Calculated properties

mercury zinc selenide HgZn$_{3}$Se$_{4}$ (No. 121) by HSE06 hybrid DFT → calculated band gap E$_{g}$ 1.6 eV
intermetallic ErGa$_{6}$ (No. 125) by r2SCAN meta-GGA (remark: 4f levels left out) → calculated band gap E$_{g}$ 0.0 eV
Li2Rh3Al5 (I4/m) by GGA-PBEsol → calculated band gap E$_{g}$ 0.0 eV
Nb3TeBr3Cl4 (P3m1) by r²SCAN+D4 → calculated band gap E$_{g}$ 0.8 eV
titanium vanadium tungsten silicide TiV$_{9}$W$_{2}$Si$_{4}$ (No. 115) by r2SCAN meta-GGA → calculated band gap E$_{g}$ 0.0 eV
F$_{6}$O$_{18}$S$_{8}$SnTe$_{2}$ (No. 2) by HSE06+D3 → calculated band gap E$_{g}$ 2.2 eV
beryllium gallium oxide BeGa$_{2}$O$_{4}$ (No. 82) by HSE06 hybrid DFT → calculated band gap E$_{g}$ 4.7 eV
silver magnesium fluoride Ag$_{2}$MgF$_{8}$ (No. 124) by HSE06 hybrid DFT → calculated band gap E$_{g}$ 3.2 eV
AsN$_{2}$Na (No. 122) by HSE06 hybrid DFT → calculated band gap E$_{g}$ 4.5 eV
magnesium cadmium sulfide MgCdS$_{2}$ (No. 156) by HSE06 hybrid DFT → calculated band gap E$_{g}$ 2.6 eV
calcium aluminum antimonide Ca$_{3}$Al$_{2}$Sb$_{4}$ (No. 58) by r2SCAN meta-GGA → calculated band gap E$_{g}$ 0.4 eV
Ba$_{2}$Ga$_{5}$LiMg$_{2}$N$_{8}$ (No. 10) by HSE06 hybrid DFT → calculated band gap E$_{g}$ 2.6 eV
gamma-GaSe (R3m) by HSE06+D3 → calculated band gap E$_{g}$ 1.7 eV; vs observed: band gap = 2.0 eV
CuLi$_{2}$S$_{2}$Se$_{2}$V (No. 31) by r2SCAN meta-GGA → calculated band gap E$_{g}$ 1.1 eV
sodium thorium silver arsenide NaThAgAs$_{2}$ (No. 156) by r2SCAN meta-GGA → calculated band gap E$_{g}$ 1.2 eV
gallium aluminum carbide Ga$_{2}$Al$_{2}$C$_{3}$ (No. 166) by HSE06 hybrid DFT → calculated band gap E$_{g}$ 1.1 eV